HSE run on CaMgIn (P4/nmm) finished: calculated Eg = 0.00 eV
r2SCAN+rVV10 run on Mn2GeSe4 (Cmmm) (remark: not the ground state) finished: volume per atom = 21.4 Å^3/atom; vs lab value: Mn2GeSe4 (Pnma): volume 23.35 Å³/atom (diffraction)
HISS run on Rh3Sn (I4/mmm) (remark: without LO-TO splitting) finished: highest phonon wavenumber at q = 0 (without LO–TO splitting) = 244 cm^-1
HSE run on CoAgInSe3 (Cm) (remark: not the ground state) finished: mass density = 5.465 g cm⁻³, average nearest-neighbor distance ⟨dNN⟩ = 2.498 angstrom, cell length a = 13.91 angstrom, b-axis length = 4.176 angstrom, cell length c = 6.005 angstrom, lattice parameter β (conventional cell) = 115.4 degrees
r2SCAN+SOC run on Ti3Ta3C2N4 (P3m1), fixed Ti3V3C2N4 cell finished: average DOS within approximately ±0.4 eV of the Fermi level = 0.313 states/eV per atom
GGA-PBEsol run on Mg2SnTe3 (Immm) finished: formation energy from the elements = -0.62 eV atom⁻¹
HSE run on Si2Sn (P4/nmm) (remark: doubtful: it includes the strain energy of another functional's geometry) finished: formation energy from the elements = 0.35 eV atom⁻¹
SOGGA run on Ca2PdAu (Fm-3m), (110) plane strained biaxially by -1% finished: volume per atom = 21.4 Å^3/atom
HSE run on InGa3S4Te2 (P1) finished: formation energy from the elements = -0.63 eV atom⁻¹
HSE run on FrTlIBr (P2/m) finished: enthalpy of mixing ΔH_mix from the R-3m end members FrTlBr2 and FrTlI2 = 13.48 meV atom⁻¹
GGA-PBEsol run on MoCu5 (Cmmm) finished: average DOS within approximately ±0.2 eV of the Fermi level = 0.522 states/eV per atom
rVV10 run on TaMo5Ir2 (P-4m2) finished: average DOS within approximately ±0.2 eV of the Fermi level = 1.113 states/eV per atom
optB88-vdW run on TiPtTe4 (P-3m1) (remark: without LO-TO splitting) finished: highest phonon wavenumber at q = 0 (without LO–TO splitting) = 242 cm^-1
r²SCAN run on Zr3InN (Pm-3m) finished: formation energy from the elements = -0.97 eV atom⁻¹
HSE run on BaLaPt4 (F-43m) finished: average DOS within approximately ±0.2 eV of the Fermi level = 0.597 states/eV per atom
optB88-vdW run on Ca2AuP (R3m) finished: bulk modulus K = 41 GPa